Computed values

When NaN3 [C2/m] is calculated with hybrid DFT (HSE06), the calculated smallest direct gap is 5.633 eV and the median energy of the optical transitions is 7.214 eV.
We ran DFT-PBEsol on Li₂HgSnSSe₃ [Cm, no. 8] and found that its density is 5.004 g/cm³, its lattice constant a is 8.232 Å, its lattice constant b is 8.327 Å, its lattice constant c is 7.127 Å, its β of the conventional cell is 125.1 ° and its mean distance from the Li site to its 4 nearest neighbours is 2.492 Å.
We ran DD-r2SCANH on Cd3Se2S [Pm] and found that its calculated smallest direct gap is 1.806 eV.
We ran rVV10 on C28F14S2 [P-1] and found that its bulk modulus is 13 GPa.
We ran vdW-DF on BaSrMnO₄ [I4mm, no. 107] and found that its calculated band gap is 0.43 eV.
When A15 V₃Co (uniaxial [001] strain of -1%) is calculated with TASK, the density of states within about 0.2 eV of the Fermi level is 0.593 states/eV per atom.
We ran WC on AuIn2 [Fm-3m] (-0.75% uniaxial strain along [111]) and found that its calculated band gap is 0.00 eV. Experimentally, unstrained AuIn2 (Fm-3m) has a band gap of 0 eV (a metal, no gap).
We ran DFT (r2SCAN) on nickel carbodiimide [P6₃/mmc, no. 194] (using the PbCN₂ cell parameters) and found that its mean distance to the nearest neighbour is 1.598 Å and its mean distance from the Ni site to its 6 nearest neighbours is 2.635 Å.
When ZrSiS4 [I41/amd] (at 1 GPa) is calculated with hybrid DFT (HSE06), the change in volume is -1.146 %.
When Ir₃RuSe₈ [R3̄, no. 148] is calculated with revTPSS, the calculated band gap is 0.00 eV.
We ran DFT-PBEsol on Sr₂Ca₄SeTe₅ [C2/m, no. 12] (uniaxial [010] strain of -1%) (remark: doubtful) and found that its electron effective mass is 0.34 electron masses.
We ran vdW-DF2 on Mo2Co3Al [Cmmm] (at 6 GPa) and found that its volume is 13.0 Å³ per atom.
When InGaAlSb3 [P3m1] is calculated with DFT (r2SCAN), the volume is 31.2 Å³ per atom.
When PbBi₂S₄ [R3̄m, no. 166] ((0001)-plane biaxial strain: -2%) is calculated with evGW@r2SCAN, the calculated smallest direct gap is 1.365 eV.
When RhCoNi2Pt2 [Cm] is calculated with hybrid DFT (HSE06) (remark: doubtful: it includes the strain energy of another functional's geometry), the formation energy is -0.20 eV per atom.
We ran hybrid DFT (HSE06) on GeSi₃C₃Sn [P3m1, no. 156] (-3% strain along the [0001] axis, no transverse cell relaxation) and found that its density of states within about 0.4 eV of the Fermi level is 0.074 states/eV per atom.